| Compound | Symmetry | System | Method | Remark | Result | expt. |
|---|---|---|---|---|---|---|
| ScSbTe3 | - | two-dimensional crystal, bilayer, 180° twist, Te on top of Sb | r2SCAN+rVV10 | doubtful | conduction band minimum below the vacuum level 3.48 eV | - |
| HfZrTi2Ge4 | P2/m, No. 10 | periodic 2/2 multilayer | DFT-PBEsol | - | crystallographic density Dx 7.997 g cm⁻³; nearest-neighbor distance averaged over all atoms 2.686 Å; lattice parameter along the a axis 4.712 Å; length of lattice vector b 3.801 Å; lattice constant c 15.21 Å; β angle of the conventional unit cell 90.11 deg | - |
| MgScAu6 | P-3m1, No. 164 | periodic 2/2 multilayer | rev-vdW-DF2 | - | DOS within ~0.4 eV of EF 0.461 states/eV per atom | - |
| CuAuAgIn | P4/mmm, No. 123 | periodic 2/2 multilayer | DFT-PBEsol | - | crystallographic density Dx 12.18 g cm⁻³; nearest-neighbor distance averaged over all atoms 2.776 Å; lattice parameter along the a axis 4.206 Å; lattice constant c 14.89 Å; average distance from Au to its 12 nearest neighbors 2.938 Å; average distance from Cu to its 12 nearest neighbors 2.793 Å | - |
| AgCu2Sn | P3m1, No. 156 | - | LAK | doubtful: it includes the strain energy of another functional's geometry | ΔEf 0.36 eV atom⁻¹ | - |
| Be2YNbSi2 | P-3m1, No. 164 | - | DFT-PBE | - | ΔEf -0.56 eV atom⁻¹ | - |
| NbW3 | R-3m, No. 166 | - | DFT-PBEsol | - | DOS within ~0.4 eV of EF 0.415 states/eV per atom | - |
| In2GaAlAs2P2 | Pm, No. 6 | periodic 2/2 multilayer | DFT-PBEsol | - | crystallographic density Dx 4.661 g cm⁻³; nearest-neighbor distance averaged over all atoms 2.443 Å; lattice parameter along the a axis 5.772 Å; length of lattice vector b 4.074 Å; lattice constant c 8.152 Å; β angle of the conventional unit cell 90.02 deg | - |
| Al2NP | P3m1 | - | DFT (r2SCAN) | - | theoretical Eg 0.00 eV | - |
| 2H-WSe2 | - | - | PBE+D3(BJ) | - | static dielectric constant 13.3 | static permittivity = 9 (along c) |
| InTe | - | two-dimensional crystal, bilayer, 180° twist, Te on top of In | optB86b-vdW | doubtful: it includes the strain energy of another functional's geometry | interlayer binding energy of the bilayer 0.280 J/m2 | - |
| Cd4S2TeSe | Pm, No. 6 | periodic 1/1 multilayer | mBJ | - | hole effective mass (harmonic mean over directions) 0.449 m₀ | - |
| InGaS2 | - | two-dimensional crystal, 2L, parallel orientation, S eclipsing S | PBE+D3(BJ) | - | lattice parameter along the a axis 3.718 Å; nearest-neighbor distance averaged over all atoms 2.442 Å; thickness d from the bottommost to the topmost atom 13.51 Å; spacing d between monolayer centers in the bilayer 8.561 Å | - |
| NaLiSe2 | P63/mmc | - | PET-OMAD-S+D3(BJ) (machine-learned potential) | - | cell volume per atom 20.2 Å³/atom | - |
| CoO2 | - | sheet | rev-vdW-DF2 | - | DOS within ~0.2 eV of EF 0.757 states/eV per atom; near-EF spin polarization -74.90 %; maximum local spin moment 0.755 Bohr magnetons | - |
| BaSrCl4 | P4/mmm, No. 123 | periodic 1/1 multilayer | DFT (LDA) | - | cell volume per atom 28.4 Å³/atom | - |
| MoTe2 | - | sheet, two layers, parallel, Te over Te | DFT (LDA) | - | IP 5.07 eV | - |
| LaYAl2O6 | R32, No. 155 | periodic 1/1 multilayer | DFT-PBEsol | - | crystallographic density Dx 5.998 g cm⁻³; nearest-neighbor distance averaged over all atoms 1.983 Å; lattice parameter along the a axis 5.309 Å; lattice constant c 12.85 Å; average distance from La to its 12 nearest neighbors 2.658 Å; average distance from Y to its 12 nearest neighbors 2.651 Å | - |
| Li4In2SbAs | Pmma, No. 51 | periodic 2/2 multilayer | PBE+D3 | - | cell volume per atom 18.5 Å³/atom | - |
| TiMoSSe2Te | Pm, No. 6 | periodic 2/2 multilayer | rev-vdW-DF2 | - | cell volume per atom 21.7 Å³/atom | - |
| Zn4TeSSe2 | P3m1, No. 156 | periodic 1/1 multilayer | PET-MAD-S 1.6 (machine-learned potential) | - | B0 59 GPa | - |
| Pb2STe | Pm | - | DFT (r2SCAN) | - | theoretical Eg 0.73 eV | - |
| B2 MgAu | - | - | MS2 | - | cell volume per atom 17.3 Å³/atom | volume = 17.48 Å³/atom (diffraction) |
| Ga2Al2AsP2Sb | Pm, No. 6 | - | GFN1-xTB (tight binding) | - | B0 66 GPa | - |
| Ti2FeNiSn2 | P-4m2, No. 115 | periodic 2/2 multilayer | DFT-PBE | - | crystallographic density Dx 6.917 g cm⁻³; nearest-neighbor distance averaged over all atoms 2.588 Å; lattice parameter along the a axis 4.233 Å; lattice constant c 12.00 Å; average distance from Fe to its 8 nearest neighbors 2.599 Å; average distance from Ni to its 8 nearest neighbors 2.589 Å | - |
| CaLaPbSn5 | Pmmm, No. 47 | periodic 2/2 multilayer | DFT-PBEsol | - | crystallographic density Dx 7.643 g cm⁻³; nearest-neighbor distance averaged over all atoms 3.318 Å; lattice parameter along the a axis 4.755 Å; length of lattice vector b 4.763 Å; lattice constant c 18.80 Å; average distance from Ca to its 12 nearest neighbors 3.333 Å | - |
| TaNbAsP | Pmm2, No. 25 | periodic 4/4 multilayer | DFT-PBEsol | - | crystallographic density Dx 9.670 g cm⁻³; nearest-neighbor distance averaged over all atoms 2.539 Å; lattice parameter along the a axis 3.352 Å; length of lattice vector b 3.395 Å; lattice constant c 22.92 Å; average distance from Nb to its 6 nearest neighbors 2.563 Å | - |
| GeSc2Se2Te2 | - | two-dimensional crystal | rev-vdW-DF2 | doubtful | conduction band minimum below the vacuum level 5.23 eV | - |
| TaNbC2 | P-3m1, No. 164 | - | DFT-PBEsol | - | DOS within ~0.4 eV of EF 0.415 states/eV per atom | - |
| Cu4CoNiSn2 | C2/m | 2 + 2 superlattice | DFT-PBEsol | doubtful: it includes the strain energy of another functional's geometry | ΔEf -0.03 eV atom⁻¹ | - |
| CsSnI2Br | Pmmm, No. 47 | - | DFT-PBEsol | - | ΔEf -1.16 eV atom⁻¹ | - |
| CaMgAsBr | Pmm2, No. 25 | - | DFT-PBEsol | - | ΔEf -1.04 eV atom⁻¹ | - |